Calculated properties

RbSbF3Br (space group No. 2) by HSE → cell length a 4.591 angstrom, length of lattice vector b 7.843 angstrom, lattice parameter c 9.029 angstrom
Sc4AlN3 (space group P63/mmc), Si substituting for Al, 16.7% Si by r²SCAN → cell length a 3.195 angstrom, lattice parameter c 24.70 angstrom, average distance from the dopant site to its 12 nearest neighbors 3.082 angstrom, ΔV_atom/V_atom -0.670 %
InGa5As3Sb3 (space group Pm) by r²SCAN → cell length a 7.325 angstrom, length of lattice vector b 4.225 angstrom, lattice parameter c 10.38 angstrom
InGa4As5 (space group Cm), Ge substituting for As (site 4 of 5), 1 in 15 by r²SCAN → cell length a 13.50 angstrom, length of lattice vector b 4.063 angstrom, lattice parameter c 9.965 angstrom, average distance from the dopant site to its 4 nearest neighbors 2.460 angstrom, ΔV_atom/V_atom 0.055 %
Ga4P3As (space group P2221), Ge substituting for As, 1 in 4 by r²SCAN → cell length a 5.495 angstrom, length of lattice vector b 11.07 angstrom, lattice parameter c 5.489 angstrom, average distance from the dopant site to its 4 nearest neighbors 2.415 angstrom, ΔV_atom/V_atom 0.102 %
HfNb5C4 (space group No. 2) by r²SCAN → cell length a 3.157 angstrom, length of lattice vector b 6.336 angstrom, lattice parameter c 7.074 angstrom
Rb2MgMnF6 (space group No. 123) by r²SCAN (remark: not the ground state) → cell length a 5.858 angstrom, lattice parameter c 4.151 angstrom
ScCuGa2 (space group No. 63), gold incorporated on the copper sublattice, sublattice concentration 1/8 by r²SCAN → cell length a 4.126 angstrom, length of lattice vector b 9.744 angstrom, lattice parameter c 6.401 angstrom, average distance from the dopant site to its 9 nearest neighbors 2.732 angstrom, ΔV_atom/V_atom 1.419 %
Pd3S4 (space group Fd-3m), Se substituting for S, 1 in 32 by r²SCAN → cell length a 10.06 angstrom, average distance from the dopant site to its 4 nearest neighbors 2.487 angstrom, ΔV_atom/V_atom 0.477 %
BaAg2GaSn (space group No. 129) by r²SCAN → cell length a 4.811 angstrom, lattice parameter c 10.87 angstrom, ρ 7.148 g/cm³, average nearest-neighbor distance 2.889 angstrom, closest atom–atom distance 2.657 angstrom
NbW2ReSe8 (space group No. 44) by r2SCAN+rVV10 → cell length a 3.311 angstrom, length of lattice vector b 26.28 angstrom, lattice parameter c 5.744 angstrom
TiRh3 (space group No. 221) by r²SCAN → cell length a 3.821 angstrom [experimental value: a = 3.823 Å (L1_2)]
Cu2ZnGeS2Se2 (space group No. 42), gallium incorporated on the germanium sublattice, 20% Ga doping by r²SCAN → cell length a 7.596 angstrom, length of lattice vector b 7.727 angstrom, lattice parameter c 10.94 angstrom, average distance from the dopant site to its 4 nearest neighbors 2.353 angstrom, ΔV_atom/V_atom -0.058 %
Ti6RuFe (space group No. 139) by r²SCAN → cell length a 4.267 angstrom, lattice parameter c 13.49 angstrom, ρ 6.003 g/cm³, average nearest-neighbor distance 2.660 angstrom, closest atom–atom distance 2.601 angstrom
Ba2TiRuO6 (space group P4/mmm) by r²SCAN → cell length a 3.979 angstrom, lattice parameter c 8.038 angstrom
R-phase bismuth ferrite, yttrium incorporated on the bismuth sublattice, sublattice concentration 1/8 by r²SCAN → cell length a 5.554 angstrom, lattice parameter c 13.82 angstrom, average distance from the dopant site to its 6 nearest neighbors 2.327 angstrom, ΔV_atom/V_atom -1.163 %
wurtzite-derived Mg2PN3 by r²SCAN → cell length a 9.723 angstrom, length of lattice vector b 5.653 angstrom, lattice parameter c 4.707 angstrom [experimental value: a = 9.705 Å (powder X-ray diffraction, on the paper's own axes)]
η-Fe5Si3, indium incorporated on the iron sublattice (15-fold site), sublattice concentration 1/20 by r²SCAN → cell length a 6.750 angstrom, lattice parameter c 4.675 angstrom, average distance from the dopant site to its 15 nearest neighbors 2.800 angstrom, ΔV_atom/V_atom 1.979 %
Mg4YAg (space group Pmma) by r²SCAN → cell length a 8.796 angstrom, length of lattice vector b 4.121 angstrom, lattice parameter c 7.688 angstrom
NiCo2Ge2 (space group No. 187), palladium incorporated on the nickel sublattice, sublattice concentration 1/6 by r²SCAN (remark: not the ground state) → cell length a 3.942 angstrom, lattice parameter c 4.878 angstrom, average distance from the dopant site to its 11 nearest neighbors 2.554 angstrom, ΔV_atom/V_atom 2.384 %
GdH2O2Cl (space group No. 11) by GGA-PBEsol → cell length a 6.154 angstrom, length of lattice vector b 3.689 angstrom, lattice parameter c 6.579 angstrom [experimental value: a = 6.18, b = 3.757, c = 6.734 Å (293 K, X-ray diffraction, on the paper's own axes)]
Ni2Al9 (space group P21/c) by r²SCAN → cell length a 6.157 angstrom, length of lattice vector b 6.205 angstrom, lattice parameter c 8.614 angstrom
TiCo3Al2 (space group No. 65) by GGA-PBEsol → cell length a 4.067 angstrom, length of lattice vector b 12.20 angstrom, lattice parameter c 5.680 angstrom
H6NC2OCl (space group No. 11), arsenic incorporated on the carbon sublattice (next to 3 H), sublattice concentration 1/8 by HSE06+D3 → cell length a 5.900 angstrom, length of lattice vector b 6.369 angstrom, lattice parameter c 6.350 angstrom, average distance from the dopant site to its 3 nearest neighbors 1.510 angstrom, ΔV_atom/V_atom 5.235 %
HfTi3N4 (space group C2/m), W substituting for Ti (site 2 of 3), 1 in 18 by r²SCAN → cell length a 10.12 angstrom, length of lattice vector b 3.058 angstrom, lattice parameter c 10.61 angstrom, average distance from the dopant site to its 6 nearest neighbors 2.191 angstrom, ΔV_atom/V_atom 0.240 %
ZnSnAsSb (space group No. 24), cadmium incorporated on the zinc sublattice, sublattice concentration 1/10 by r²SCAN → cell length a 6.103 angstrom, length of lattice vector b 6.113 angstrom, lattice parameter c 12.31 angstrom, average distance from the dopant site to its 4 nearest neighbors 2.715 angstrom, ΔV_atom/V_atom 1.110 %
HfNb4MoN6 (space group No. 146), carbon incorporated on the nitrogen sublattice (site 1 of 2), 16.7% C doping by r²SCAN → cell length a 5.187 angstrom, lattice parameter c 16.62 angstrom, average distance from the dopant site to its 6 nearest neighbors 2.206 angstrom, ΔV_atom/V_atom 0.668 %
RbBi2Br7 (space group No. 2) by GGA-PBEsol → cell length a 7.554 angstrom, length of lattice vector b 9.568 angstrom, lattice parameter c 10.45 angstrom, ρ 4.942 g/cm³, average nearest-neighbor distance 2.845 angstrom, closest atom–atom distance 2.677 angstrom
Al2Se2Te (space group No. 109), bismuth incorporated on the selenium sublattice, sublattice concentration 1/16 by r²SCAN → cell length a 7.339 angstrom, lattice parameter c 10.93 angstrom, average distance from the dopant site to its 3 nearest neighbors 2.786 angstrom, ΔV_atom/V_atom 1.620 %
rock salt potassium bromide (space group No. 225), sodium incorporated on the potassium sublattice, sublattice concentration 1/16 by HSE → cell length a 6.633 angstrom, average distance from the dopant site to its 6 nearest neighbors 3.177 angstrom, ΔV_atom/V_atom -1.678 %
VMnFeCo (space group No. 216) by r²SCAN (remark: doubtful) → cell length a 5.822 angstrom
In6N5As (space group No. 8) by r²SCAN → cell length a 6.322 angstrom, length of lattice vector b 11.01 angstrom, lattice parameter c 6.312 angstrom